Crystal & Space group & Case & Theory & Computed energy band gap [eV] & measured \\
\hline
Ga6NP4As & P3m1 & pressurized to 7.5 GPa & sX-LDA & 0.00 & - \\
BiInS3 & Cmc2_1 & - & r²SCAN & 1.92 & BiInS3 (Pnma): band gap 1.3 eV (film, 500 nm, optical absorption) \\